Calculated properties

Q: What does DFT-r2SCAN give for Rb$_{2}$PoI$_{6}$ [I4/m]?
A: The ε$_{∞}$ (r2SCAN) is 4.93.

Task: estimate the r²SCAN+U result for Mn$_{2}$CsO$_{4}$ [I$\bar{4}$].
Answer: E$_{form}$ -1.74 eV per atom

Task: estimate the DFT-PBE result for NdKTe$_{2}$ [R$\bar{3}$m].
Answer: V/N 38.2 Å³/atom
When it is measured, the volume is 36.97 Å³/atom (diffraction).

Q: What does r²SCAN+rVV10 give for Sc$_{2}$O$_{2}$Se [P6$_{3}$/mmc]?
A: The calculated density is 4.70 g/cc, the energy relative to competing phases is -13 meV per atom and the crystal binding energy relative to isolated atoms is 6.65 eV per atom.

Q: What does r²SCAN+U give for chromium dioxide [Pbcn] (element: Li)?
A: The theoretical E$_{g}$ (Li-filled) is 2.72 eV.

Q: What does DFT-r2SCAN give for manganese tribromide [P$\bar{3}$1m]?
A: The V/N is 30.8 Å³/atom.

Task: estimate the DFT-r2SCAN result for Ba2SrGa2Al2 [Immm].
Answer: calculated density 4.06 g/cc, energy relative to competing phases 40 meV per atom, crystal binding energy relative to isolated atoms 3.06 eV per atom and total density of states (TDOS) at E$_{F}$ 0.76 per eV per atom

Task: estimate the DFT-HSE06 result for Ba$_{2}$AsI [R$\bar{3}$m].
Answer: theoretical bandgap energy 1.91 eV

Q: What does DFT-HSE06 give for CsBi2BS5 [P21/m]?
A: The theoretical bandgap energy is 2.07 eV.

Task: estimate the r²SCAN+D4 result for Nb$_{3}$LaO$_{6}$ [Immm].
Answer: E$_{form}$ -2.91 eV per atom

Task: estimate the DFT-PBE result for LuNaCs$_{2}$H$_{6}$ [Fm$\bar{3}$m].
Answer: shear modulus 12 GPa and elastic modulus (E) 29 GPa

Task: estimate the DFT-PBE result for Mn2Ni3Pt3 [R-3m].
Answer: magnetic moment per atom 1.21 μB per atom

Q: What does r²SCAN+rVV10 give for RuAgF$_{7}$ [C2/c]?
A: The V/N is 14.7 Å³/atom.
In experiments on RuAgF7 (P21/c), the volume is 14.41 Å³/atom (diffraction).

Q: What does DFT-r2SCAN give for Ruddlesden-Popper CoSr$_{2}$O$_{4}$ (remark: the magnetic order is undecided)?
A: The max. atomic moment is 1.69 μ_B, the magnetization is 0.26 T, the Fermi-level spin polarization magnitude is 66 % and the energy of the lowest non-ferromagnetic order relative to the ferromagnetic state is 0.0 meV per magnetic atom.

Task: estimate the an optimally tuned hybrid (PBE-based, with a spin-orbit correction) result for SrMgC$_{2}$O$_{6}$ [R$\bar{3}$].
Answer: theoretical direct–fundamental bandgap difference (optimally tuned hybrid functional) 0.24 eV

Task: estimate the DFT-HSE06 result for Sn$_{3}$ICl$_{5}$ [Amm2].
Answer: theoretical bandgap energy 3.08 eV

Task: estimate the DFT-r2SCAN result for Th2Ti4H13 [R3].
Answer: magnetic moment per atom 0.00 μB per atom

Task: estimate the r²SCAN+rVV10 result for Na$_{7}$Sb$_{6}$S$_{13}$ [P$\bar{1}$].
Answer: V/N 22.6 Å³/atom

Q: What does r²SCAN+rVV10 give for InMgKSb$_{2}$ [P3m1]?
A: The magnetic moment per atom is 0.00 μB per atom.

Q: What does DFT-r2SCAN give for beryllium silicate [Pnnm]?
A: The magnetic moment per atom is 0.00 μB per atom.

Q: What does r²SCAN+rVV10 give for Sn$_{2}$PbF$_{6}$ [P1]?
A: The calculated density is 5.99 g/cc and the crystal binding energy relative to isolated atoms is 4.18 eV per atom.

Q: What does DFT-r2SCAN give for Li3NbO4 [P-3m1]?
A: The energy relative to competing phases is 32 meV per atom.

Task: estimate the DFT-r2SCAN result for Ni$_{2}$LaGe [P6$_{3}$/mmc].
Answer: V/N 18.1 Å³/atom

Q: What does DFT-PBE give for pyrite-type platinum diantimonide?
A: The E$_{form}$ is -0.47 eV per atom.
Experiment gives PtSb2 (Pa-3) a formation enthalpy of -161 kJ/mol (at 298 K, by direct synthesis calorimetry).